Computed values

In the lab, SiO2 (amorphous) shows an electron mass of 0.5 m_e (film, tunnelling effective mass, thermally grown thin oxide, Fowler-Nordheim tunnelling).
Q: What does PBE give for high tridymite (SiO<sub>2</sub>) (at 6 GPa)?
A: The electron effective mass is 0.61 m_e.

Q: What does LDA give for MnI<sub>2</sub> (space group C2/m, #12) (uniaxial [010] strain of -1.6%) (remark: doubtful)?
A: The electron effective mass is 1.08 m_e.

Task: estimate the HSE06 result for Cu<sub>3</sub>VSe<sub>2</sub>S<sub>2</sub> (space group Cmm2, #35) (under biaxial strain of +2.4% in the (010) plane).
Answer: calculated band gap 1.80 eV

Task: estimate the PBE result for Hf2Ti3B2C3 (space group Cm) (+0.5% biaxial strain in the (010) plane).
Answer: longest distance from C to its first shell of neighbours 2.348 Å and strain normal to the (010) plane -0.210 %

Q: What does LDA give for ordered Ba<sub>0.5</sub>Ca<sub>0.5</sub>ZrO<sub>3</sub> (space group Pm, #6)?
A: The volume is 14.1 Å³/atom.

Q: What does PBEsol give for a freestanding sheet of ordered Ti<sub>0.5</sub>Zr<sub>0.5</sub>BiBr?
A: The magnetic moment is 0.07 μB/atom.

Q: What does PBE give for NbV<sub>2</sub>WSi<sub>8</sub> (space group Pmmm, #47) (at 2 GPa)?
A: The density of states within about 0.4 eV of the Fermi level is 0.340 states/eV per atom.

Task: estimate the PBEsol result for MoSiC2 (space group P3m1).
Answer: lowest optical phonon at the zone centre (negative if imaginary) 85.49 cm⁻¹

Experimentally, unstrained BiSCl (Pnma) has a band gap of 1.89 eV (experimental value quoted from Springer Materials).
Q: What does optB88-vdW give for demicheleite-(Cl) (BiSCl) (uniaxial [001] strain of +4.5%)?
A: The calculated smallest direct gap is 1.902 eV.

Q: What does PBE+U give for Mn<sub>3</sub>GeO<sub>5</sub> (space group P-42<sub>1</sub>m, #113)?
A: The lattice constant a is 6.837 Å and the lattice constant c is 4.910 Å.

Task: estimate the PBE result for L11 PtCu (uniaxial [0001] strain of +1%).
Answer: volume 14.1 Å³/atom

Task: estimate the PET-MAD-S 1.6 (machine-learned potential) result for Li<sub>5</sub>AgCl<sub>6</sub> (space group P-3m1, #164).
Answer: bulk modulus 36 GPa

Q: What does B3LYP give for Y<sub>2</sub>ScAlO<sub>6</sub> (space group P-6m2, #187)?
A: The calculated smallest direct gap is 5.141 eV.

Task: estimate the HSE06 result for KRuO<sub>4</sub> (space group I4<sub>1</sub>/a, #88).
Answer: magnetic moment 0.17 μB/atom

Q: What does PBE give for NaCoZr<sub>2</sub>H<sub>11</sub> (space group C2/m, #12)?
A: The formation energy is -0.10 eV/atom.

As measured, TlBr (cubic, Pm-3m) has a hole mass of 0.7 m_e (polaron).
Task: estimate the AM05 result for rock-salt TlBr (space group Fm-3m).
Answer: hole mass (harmonic mean over directions) 0.360 m_e

Task: estimate the rSCAN result for CaBrCl (space group P2/m, #10).
Answer: hole mass (harmonic mean over directions) 2.080 m_e

Task: estimate the SCAN result for W<sub>3</sub>Pt (space group P2/m, #10) (remark: doubtful: it includes the strain energy of another functional's geometry).
Answer: formation energy 0.07 eV/atom

Q: What does PBEsol give for cubic perovskite PbSnO3 (space group Pm-3m)?
A: The electron effective mass is 0.23 m_e.

Q: What does PBE+U give for MnZnF<sub>4</sub> (space group Cmmm, #65)?
A: The magnetic moment is 0.83 μB/atom.

Task: estimate the PBEsol result for Al<sub>2</sub>NP (space group P3m1, #156) (under biaxial strain of -1.2% in the (0001) plane).
Answer: volume 14.7 Å³/atom

Q: What does PBEsol give for PtMoSi (space group P-62m, #189) (at 3 GPa)?
A: The density of states within about 0.2 eV of the Fermi level is 0.567 states/eV per atom.

Task: estimate the PBE+U result for W3MoO12 (space group P4) (remark: doubtful).
Answer: hole mass (harmonic mean over directions) 8.001 m_e

Q: What does WC give for NiS (space group Fm-3m) (-1% biaxial strain in the (001) plane) (remark: doubtful: the result may have an error that comes from the set-up or the analysis)?
A: The density of states at the Fermi level is 0.627 states/eV per atom.